Computed values

Se2SnSr in P4/nmm by optB86b-vdW -> ρ 5.22 g cm⁻³
FeHfSb in F-43m by DFT (r2SCAN) -> formation enthalpy -0.34 eV/atom
enargite-type Cu3PSe4, neutral v_Cu center, Cu-rich conditions by DFT (r2SCAN) -> energy of formation -0.04 eV
GeSe3Tb(0001) slab in R-3 by r2SCAN+D4 -> surface energy 0.11 J m⁻²
La4O9Y2(20-1) slab in C2/m by DFT (r2SCAN) (remark: about 0.5 eV less on a face of like energy) -> electron affinity χ from a semilocal functional 1.52 eV, ionization potential (semilocal DFT) 5.88 eV
As8In22MnSe24Si in Cm by r2SCAN+rVV10 -> elastic shear modulus 17 GPa, E 43 GPa
Al7N6O2Rb in I-4m2, carriers: electrons by hybrid DFT (HSE06) -> HSE06 electron effective mass along the lightest direction 0.38 m_0, HSE06 conduction-band effective mass in the heavy-mass direction 2.07 m_0, assured electron DOS mass mde calculated with the HSE06 hybrid functional 0.49 m_0, Nv*K* (electrons, HSE06) 1.7, assured electron complexity factor (HSE06) 1.1, smallest HSE06 direct gap between the first and second conduction bands near the band edge 0.08 eV
Ca2CuNbO6 in P2_1/c by DFT (r2SCAN) -> largest atom-resolved magnetic moment 1.01 μB, magnetisation μ0M 0.00 T, lowest energy among non-FM spin configurations, referenced to FM -55.5 meV per magnetic atom
Nb5Os2W(10-12) slab in P3_121 by DFT (r2SCAN) -> surface energy 3.09 J m⁻²
P15S2 in P-1 by r2SCAN+rVV10 -> volume per atom 20.4 Å^3/atom
F5OVZn(110) slab in I4mm by r2SCAN+rVV10 -> ionization potential (semilocal DFT) 9.14 eV, electron affinity χ from a semilocal functional 6.48 eV
GeSi7 in I-42m by hybrid DFT (HSE06) -> theoretical minimum direct band gap 1.24 eV, theoretical Eg^SOC 1.03 eV
O9Rb6V2 in P2_1 by DFT (r2SCAN) -> ρ 3.89 g cm⁻³, E_compound − E_competing phases 31 meV/atom, cohesion energy 4.50 eV/atom
Au5Cu7 in C2/m by r2SCAN-L -> formation enthalpy -0.01 eV/atom
K16PdS40Ti15 in P1 by r2SCANh -> theoretical bandgap 1.33 eV
O2Si in I-42d by hybrid DFT (HSE06) -> theoretical minimum direct band gap 7.71 eV; vs expt.: O2Si (P42/mnm): optical gap = 8.75 eV (single crystal, 290 K, optical absorption threshold)
C3Sc3Ta in P2_1/m by r2SCAN+rVV10 -> bulk modulus B0 153 GPa
GdHHf7O15 in P1 by DFT (r2SCAN) -> volume per atom 11.9 Å^3/atom
Hf3InRe2 in P4/mmm by DFT (r2SCAN) -> ρ 15.00 g cm⁻³, E_compound − E_competing phases -25 meV/atom, cohesion energy 6.50 eV/atom, N(EF) 0.43 per eV per atom
Ag8Ga7MnO8S8 in P1 by hybrid DFT (HSE06) -> theoretical bandgap 0.84 eV
Al4Cu2Rh3(109) slab in I4/mmm by DFT (r2SCAN) -> surface energy 1.87 J m⁻²
AlIrI2Br4 in P-1, Be on Al's site by derived from HSE06, and from the study of a defect (r2SCAN+rVV10, against HSE06's band edges, with one trapped carrier's self-interaction removed) -> distance from the dopant's acceptor transition level to the nearer of the VBM and CBM 1.28 eV
HfMo2O8(101) slab in P4/nnc by DFT (r2SCAN) -> surface energy 0.24 J m⁻²
BaOs6Sb2Sc8Sr in P4mm by DFT (r2SCAN) -> formation enthalpy -0.65 eV/atom
Sc5SiSb4 in Cmcm by DFT (r2SCAN) -> magnetic moment per atom 0.00 μ_B/atom
GeLa2Si3(112) slab in Imm2 by DFT (r2SCAN) -> Ead (intact N2, r2SCAN) -0.27 eV
CaCo4Cu3O12(110) slab in Im-3 by DFT (r2SCAN) -> surface energy 1.21 J m⁻²
La2O7Te2 in Fd-3m by hybrid DFT (HSE06) -> theoretical bandgap 2.39 eV
C5Hf2NbWZr in P6_3mc, Cu as a dilute alloying solute by DFT (r2SCAN) -> dilute heat of solution of Cu 2.87 eV, ΔH_sol(Cu) at saturation 2.87 eV
As4Ge3Nb6Ni16(01-15) slab in R-3m, spin-restricted by DFT (r2SCAN) -> surface energy 1.79 J m⁻²
As7B8Sb in F-43m by hybrid DFT (HSE06) -> theoretical Eg^SOC 1.58 eV
AsCa3CsSi in P4/nmm by DFT (r2SCAN) -> bulk modulus B0 26 GPa